Computed values

Task: estimate the MACE-MPA-0 (machine-learned potential) result for layered perovskite Nb2Ca2O7 [No. 4].
Answer: formation energy per atom -3.02 eV/atom
Experimentally, it has a formation enthalpy of -3346 kJ/mol, or -3.153 eV/atom (298.15 K).

Q: What does DFT-r2SCAN give for Zn4Ir4MgLi3 [No. 8]?
A: The formation energy per atom is -0.23 eV/atom.

Q: What does DFT (LDA) give for ordered MgS0.25Se0.75 [No. 156] (remark: doubtful: it includes the strain energy of another functional's geometry)?
A: The formation energy per atom is -1.30 eV/atom.

Q: What does DFT-PBEsol give for ScLuSi [No. 139]?
A: The formation energy per atom is -0.65 eV/atom.

Task: estimate the DFT-PBEsol result for Co2Fe3Mn2 [No. 107] (remark: doubtful).
Answer: formation energy per atom 0.02 eV/atom

Task: estimate the DFT-PBEsol result for RhSrAs [No. 198].
Answer: formation energy per atom -0.86 eV/atom

Task: estimate the DFT-r2SCAN result for AgCu4NiSn2 [Pm].
Answer: formation energy per atom 0.05 eV/atom

Q: What does PET-OMAD-S+D3(BJ) (machine-learned potential) give for ordered AlP0.2As0.4Sb0.4 [No. 119]?
A: The formation energy per atom is -0.22 eV/atom.

Q: What does SCAN+rVV10 give for Ni5Nb2Ta2 [No. 71] (remark: doubtful: it includes the strain energy of another functional's geometry)?
A: The formation energy per atom is -0.10 eV/atom.

Q: What does vdW-DF2 give for WAlO4 [Cm] (remark: doubtful: it includes the strain energy of another functional's geometry)?
A: The formation energy per atom is -2.69 eV/atom.

Task: estimate the r2SCAN+D3(BJ) result for HfS5 [No. 63].
Answer: formation energy per atom -0.86 eV/atom

Task: estimate the DFT-PBEsol result for KSiO2H [No. 63].
Answer: formation energy per atom -1.42 eV/atom

Q: What does WC give for In3La [No. 221]?
A: The formation energy per atom is -0.50 eV/atom.
When it is measured, the formation enthalpy is -49.94 kcal/mol (AuCu3 type, 298 K, DTA).

Task: estimate the optB86b-vdW result for ZrOs2Sn [Fm-3m].
Answer: formation energy per atom -0.27 eV/atom

Q: What does DFT (LDA) give for Pd5Hf3 [No. 123] (remark: doubtful: it includes the strain energy of another functional's geometry)?
A: The formation energy per atom is -0.79 eV/atom.

Task: estimate the DFT-PBEsol result for NbTiSrNaO6 [No. 216].
Answer: formation energy per atom -2.93 eV/atom

Task: estimate the r2SCAN+rVV10 result for Mn6Si [No. 166] (remark: doubtful: the run may have ended in a false, metastable or unconverged electronic or spin state).
Answer: formation energy per atom 0.05 eV/atom

Q: What does SOGGA11 give for RuV2 [No. 164]?
A: The formation energy per atom is -0.25 eV/atom.

Task: estimate the PET-OMAD-S (machine-learned potential) result for CdPbSeTe [No. 156].
Answer: formation energy per atom -0.30 eV/atom

Q: What does r2SCAN+SOC give for GaCuPdLa [No. 160]?
A: The formation energy per atom is -0.60 eV/atom.

Q: What does rSCAN give for B7P4Sb3 [No. 160] (remark: doubtful: it includes the strain energy of another functional's geometry)?
A: The formation energy per atom is 0.03 eV/atom.

Q: What does DFT-r2SCAN give for MgTaPtAu [P4mm]?
A: The formation energy per atom is -0.53 eV/atom.

Task: estimate the RPA@PBEsol result for CoFeVGe [No. 99] (remark: doubtful: it includes the strain energy of another functional's geometry).
Answer: formation energy per atom -0.11 eV/atom

Task: estimate the DFT-r2SCAN result for ordered Sn0.6Si0.4 [No. 74].
Answer: formation energy per atom 0.15 eV/atom